Computed values

formula	symmetry	system	theory	remark	result	measured
KHClI	Pm, no. 6	-	HSE06	-	calculated maximum bandgap in the neighbourhood of the Fermi energy 4.880 eV; calculated occupied-unoccupied gap 4.880 eV	-
Ga7P2As4Sb	R3m	Pb substituting for Ga (site 3 of 7), 1 in 21	HISS	-	calculated maximum bandgap in the neighbourhood of the Fermi energy 0.206 eV; calculated occupied-unoccupied gap 0.000 eV; largest local spin magnetic moment μ_spin 0.116 Bohr magnetons	-
CdI2-type SiS2	-	silicon-site tungsten (W_Si), 1 out of 24	mBEEF	-	calculated maximum bandgap in the neighbourhood of the Fermi energy 0.600 eV; calculated occupied-unoccupied gap 0.600 eV	-
ZnCdMgO3	C2/m, no. 12	neutral antisite cadmium on the zinc sublattice (Cd_Zn), cell size N_atoms = 36	DD-RSH-CAM	-	calculated maximum bandgap in the neighbourhood of the Fermi energy 3.341 eV; calculated occupied-unoccupied gap 3.341 eV	-
Al3Ga2In3N8	Cmm2, no. 35	-	r²SCAN	-	calculated maximum bandgap in the neighbourhood of the Fermi energy 1.522 eV; calculated occupied-unoccupied gap 1.522 eV	-
Bi2AuRb2Cs3	R-3m, no. 166	neutral vacancy on the cesium sublattice (V_Cs) (next to 6 Bi, 2 Cs and 6 Rb), cell size N_atoms = 32	PBEsol	doubtful: the moment doesn't fit the electron count, so bands are partly filled on this k-mesh	calculated maximum bandgap in the neighbourhood of the Fermi energy 0.457 eV; calculated occupied-unoccupied gap 0.000 eV	-
Bi2S3	P-1, no. 2	neutral vacancy on the bismuth sublattice (V_Bi) (site 1 of 3), cell size N_atoms = 30	HSE06	-	calculated maximum bandgap in the neighbourhood of the Fermi energy 1.233 eV; calculated occupied-unoccupied gap 0.000 eV	undoped Bi2S3 (Pnma): band gap 1.3 eV (298 K)
Mg3Nb6O11	P-3m1	-	r²SCANh	-	calculated maximum bandgap in the neighbourhood of the Fermi energy 1.154 eV; calculated occupied-unoccupied gap 1.154 eV	-
cubic CdCsCl3	Pm-3m, no. 221	neutral vacancy on the cesium sublattice (V_Cs), cell size N_atoms = 40	optB88-vdW	doubtful: the moment doesn't fit the electron count, so bands are partly filled on this k-mesh	calculated maximum bandgap in the neighbourhood of the Fermi energy 1.794 eV; calculated occupied-unoccupied gap 0.000 eV	undoped CdCsCl3 (P63/mmc): optical gap 4.75 eV (optical absorption)
Al3GaInP5	Cm, no. 8	neutral antisite gallium on the aluminum sublattice (Ga_Al) (site 1 of 3), cell size N_atoms = 30	HSE06	-	calculated maximum bandgap in the neighbourhood of the Fermi energy 1.851 eV; calculated occupied-unoccupied gap 1.851 eV	-
TaPdF6	-	fluorine-site oxygen (O_F) (site 1 of 2) in a sheet, 1 out of 24	r²SCAN	-	calculated maximum bandgap in the neighbourhood of the Fermi energy 1.650 eV; calculated occupied-unoccupied gap 0.000 eV	-
gamma-Ta2Ba4O9	P63/m, no. 176	barium-site bismuth (Bi_Ba) (site 3 of 3), 1 out of 8	HSE06	-	calculated maximum bandgap in the neighbourhood of the Fermi energy 1.931 eV; calculated occupied-unoccupied gap 1.574 eV; total spin magnetic moment of the cell 1 Bohr magnetons; largest local spin magnetic moment μ_spin 0.435 Bohr magnetons	-
Cd3Mg3STe5	P3m1, no. 156	neutral vacancy on the tellurium sublattice (V_Te) (site 3 of 5), cell size N_atoms = 48	r²SCAN-L	-	calculated maximum bandgap in the neighbourhood of the Fermi energy 1.071 eV; calculated occupied-unoccupied gap 1.071 eV	-
Ga3N2P	R3	-	r²SCAN+D3(BJ)-ATM	-	calculated maximum bandgap in the neighbourhood of the Fermi energy 0.537 eV; calculated occupied-unoccupied gap 0.537 eV	-
K2MgH4Cr2O10	P-1, no. 2	oxygen-site chlorine (Cl_O) (site 2 of 5), 1 out of 20	HSE06	-	calculated maximum bandgap in the neighbourhood of the Fermi energy 2.733 eV; calculated occupied-unoccupied gap 2.733 eV; total spin magnetic moment of the cell 1 Bohr magnetons; largest local spin magnetic moment μ_spin 0.774 Bohr magnetons	-
AlLa3MgS7	P63, no. 173	sulfur-site arsenic (As_S) (site 3 of 3), 1 out of 14	HSE06	-	calculated maximum bandgap in the neighbourhood of the Fermi energy 1.257 eV; calculated occupied-unoccupied gap 1.216 eV; total spin magnetic moment of the cell 1 Bohr magnetons; largest local spin magnetic moment μ_spin 0.390 Bohr magnetons	-